DFT results

formula; symmetry; system; experiment; theory; theoretical bandgap [eV]
K2PbSnO3; C2; (001) plane strained biaxially by +1%; -; PBEsol; 1.19
Au2BrI; Amm2; +2% biaxial strain in the (010) plane, other dimensions held; -; PBE+D3; 0.00
Ruddlesden–Popper Sr3Co2O5Cl2; -; uniaxial strain ∥ [110]: +1.5%; -; LDA; 0.00
Ni7Ru; Im-3m; with the lattice vectors of Fe7Ru; -; PBEsol; 0.00
Zr2P2ClBr; -; nanosheet; -; r2SCAN; 0.20
Ba2SnPbO6; Fm-3m; (001) plane strained biaxially by -2%; -; HSE06; 0.70
Pd2Ni2AuIn5; Pm; +2% biaxial strain in the (001) plane, other dimensions held; -; PBE; 0.00
In4P3As; R3m; sheared by +2.25% between the [1-100] and [0001] axes; -; PBEsol; 0.18
elemental iron; I4/mmm; (001) plane strained biaxially by +1%; unstrained Fe (Im-3m): band gap = 0 eV (a metal, no gap); SCAN; 0.00
Ag2Li2OI2; I4/mmm; with the lattice vectors of Na2Li2OI2; -; PBEsol; 0.71
aluminium oxide; R3m; +2.4% strain along the [0001] axis, no transverse cell relaxation; unstrained Al2O3 (phase not stated): band gap = 8.7 eV; LDA; 4.01
PbCdTe2; Pmn21; -; -; PBE; 0.51
cubic cesium lead tribromide; Pm-3m; -; -; PBEsol0; 2.99
Sn3S5Se; P3m1; (0001) in-plane biaxial strain of +1.5%, no out-of-plane cell relaxation; -; PBE0@PBE; 2.29
InGaAl4N6; Cm; -2.25% uniaxial strain along [100], other dimensions held; -; r2SCAN; 3.05
B8N7Sb; Fmm2; -; -; HSE06@PBE; 1.69
HfPtSi; F-43m; at 16 GPa; -; GW (G0W0@PBE); 1.84
zircon-type ZrSiO4; -; -; band gap = 6.5 eV (body-centred tetragonal, approximate); r2SCAN; 5.30
HfZrTi2O8; P-4m2; -; -; GW (G0W0@PBE); 3.96
herzenbergite (tin(II) sulfide); -; -; band gap = 1.07 eV (orthorhombic, ceramic); GW (G0W0@PBE); 1.26
lead zirconate titanate 50/50; P4mm; -; -; mBJ; 3.00
ZrTa3Nb4N8; P3m1; at 3 GPa; -; r2SCAN; 0.00
wurtzite InP; P63mc; +3.6% uniaxial strain along [0001], other dimensions held; InP (P63mc): band gap = 1.42 eV (nanostructure, 300 K, photoluminescence); PBE0@PBE; 1.65
Cs4MgAs2Cl12; R-3m; +1% biaxial strain in the (10-10) plane, other dimensions held; -; HSE06@PBE; 4.18